Sr2MgSn3 (Cm) by DFT (LDA) => ΔH_f -0.6 eV/atom
MgRuIn (Amm2) by DFT (PBEsol) => ΔH_f 0.0 eV/atom
La2Hf2O5Se2 (I4/mmm) by MACE-MPA-0+D3(BJ) (machine-learned potential) => ΔH_f -3.3 eV/atom
BaTa7O9 (P4/mmm) by DFT (r2SCAN) => ΔH_f -2.5 eV/atom
Fe3C2 (Cmcm) by SevenNet-l3i5 (machine-learned potential) => ΔH_f 0.0 eV/atom
Al2B2P3Sb (P3m1) by DFT (LDA) => ΔH_f -0.1 eV/atom
Ca2Ru2O7 (Fd-3m) by SevenNet-0 (machine-learned potential) => ΔH_f -1.8 eV/atom
C2H8ClNOPb (P-1) by r2SCAN+rVV10 => ΔH_f -0.1 eV/atom
K2LiBi (Cmcm) by DFT (r2SCAN) => ΔH_f -0.6 eV/atom
ordered Sn0.5Ge2.5N4 (F-43m) by PET-OMAD-S (machine-learned potential) => ΔH_f -0.1 eV/atom
InGaAlSe3 (Cm) by DFT (r2SCAN) (remark: doubtful: it includes the strain energy of another functional's geometry) => ΔH_f -0.7 eV/atom
BaSr2MgTe4 (P-1) by SevenNet-l3i5 (machine-learned potential) => ΔH_f -1.5 eV/atom
TlGaO2 (Ima2) by RPA@r2SCAN => ΔH_f -1.6 eV/atom
Ca2Pt2GaSn3 (Cm) by r2SCAN+SOC (remark: doubtful: it includes the strain energy of another functional's geometry) => ΔH_f -0.8 eV/atom
Pb4SSe2Te (I-42m) by optB88-vdW (remark: doubtful: it includes the strain energy of another functional's geometry) => ΔH_f -0.3 eV/atom
Ni2TaAl (P4/mmm) by rSCAN => ΔH_f -0.4 eV/atom
Ca3MgGe4O12 (Pm) by DFT (PBEsol) => ΔH_f -2.3 eV/atom
BaHgAsF (P4/nmm) by DFT (PBEsol) => ΔH_f -1.8 eV/atom
Co4Ge (C2/c), FM spin arrangement by hybrid DFT (HSE06) (remark: doubtful: it includes the strain energy of another functional's geometry) => ΔH_f 0.0 eV/atom
Hg3GeS2Se2 (Cmmm) by DFT (r2SCAN) => ΔH_f -0.1 eV/atom
PbBiPO6 (P312) by SevenNet-0 (machine-learned potential) => ΔH_f -1.3 eV/atom
Y2Fe8SiGe (Immm) by DFT (PBEsol) => ΔH_f -0.3 eV/atom
MgZrTe2 (P6_3/mmc) by DFT (PBEsol) => ΔH_f -0.8 eV/atom
MnCo2Al (P4_2/mmc) by mBEEF (remark: doubtful: it includes the strain energy of another functional's geometry) => ΔH_f -0.4 eV/atom; vs measured: MnCo2Al (alloy, Pm-3m): formation enthalpy -110.4 kJ/mol (298 K, high-temperature direct synthesis calorimetry)
Ti2NbSb (P4/mmm) by DFT (r2SCAN) => ΔH_f -0.4 eV/atom
In2Cu3 (R-3m) by DFT (PBEsol) => ΔH_f 0.3 eV/atom
KAgPtF6 (P312) by hybrid DFT (HSE06) (remark: doubtful: it includes the strain energy of another functional's geometry) => ΔH_f -1.8 eV/atom
HfZr2Ni4Ge2Si2 (Immm) by SOGGA => ΔH_f -0.9 eV/atom
Ti2WSi3C6 (P3m1) by hybrid DFT (HSE06) (remark: doubtful: it includes the strain energy of another functional's geometry) => ΔH_f 0.0 eV/atom
Sr2PtZn (P2_1/m) by DFT (PBEsol) => ΔH_f -0.5 eV/atom
CsNa2AgO2 (I4/mmm) by DFT (PBEsol) => ΔH_f -1.0 eV/atom
beta-mercury sulfide by DFT (r2SCAN) => ΔH_f -0.2 eV/atom; vs measured: formation enthalpy -53.6 kJ/mol (black, cubic)